Calculated properties

At the r²SCAN level, La₃PdGa (space group Cmmm, No. 65) shows a K_0 of 52 GPa. According to r²SCAN, the (001) facet of Co₂Ni₃Pt₉ (space group P2/m, No. 10) (remark: on (001), next to Pt) has a dissociative adsorption barrier of gas-phase H₂O (r2SCAN) of 0.95 eV, a DFT-r2SCAN reaction barrier for H₂O dissociation from the adsorbed molecular precursor of 1.18 eV, an E_TS for H₂O dissociation in r2SCAN of 0.95 eV and a H₂O dissociated-state energy with the fragments next to each other (r2SCAN meta-GGA) of 0.91 eV. As measured, Te2SO7 (Pmn21) has a volume of 14.33 Å³/atom (diffraction). At the r2SCAN+rVV10 level, Te₂SO₇ (space group Pmn2₁, No. 31) shows a mean atomic volume of 14.2 Å3/atom. At the r²SCAN level, VPt₈ (space group I4/mmm, No. 139) shows a K_0 of 273 GPa. According to r²SCAN, NbRe₂C₂ (space group R3̄m, No. 166) has an E_form of -0.15 eV/atom. At the r2SCAN+D4 level, the (-111) surface of (C16H17ONTe)(C16H17O2N) (space group P1) shows a surface formation energy of 0.09 J/m^2. At the a learned potential, on a structure that the potential relaxed and DFT didn't level, CuZrTi₂S₆ (space group P312, No. 149) shows a V_MLIP (MLIP-relaxed geometry, not DFT-relaxed) of 18.29 Å3/atom, an E_f (MLIP energy and geometry, not DFT-relaxed) of -1.371 eV/atom and a machine-learned force field energy above the hull of competing phases (MLFF-optimised geometry, not optimised by DFT) of 45 meV per atom. At the r²SCAN level, LiSr₃CdAsS₃ (space group R3m, No. 160) shows a density of 4.02 g/cm³, an energy relative to competing phases of 31 meV per atom and a cohesive energy per atom of 4.00 eV/atom. According to r²SCAN, PdAg₄Au₇ (space group P3m1, No. 156) has a net spin moment of 0.00 Bohr magnetons per atom. According to r²SCAN, the (101) surface of Li4(C2)(CN2) (space group P4/mmm) has a surface formation energy of 0.32 J/m^2. According to LDA, the (111) facet of Zr₄MoGe₃ (space group I4/mcm, No. 140) has a vacuum work function of 4.16 eV. According to r²SCAN, the (100) facet of Sr₃La₂Te₂O₁₂ (space group P2₁/c, No. 14) has a surface formation energy of 0.94 J/m^2. At the r²SCAN level, a V_Cu[0] center in NaCaCuSi (space group Pmn2₁, No. 31) shows a vacancy-induced Δμ_tot of 0.00 Bohr magnetons. According to r2SCANh, Zn₁₆RuSi₁₅N₃₂ (space group P1, No. 1) has an E_form of -0.90 eV/atom. According to GGA-PBEsol, the (213̄1) facet of Hf₁₂N₁₃ (space group R3̄, No. 148) has a surface formation energy of 1.77 J/m^2. According to r²SCAN, Be₂Si₃CN₄ (space group Cmc2₁, No. 36) has a CBM effective mass of 0.54 m0.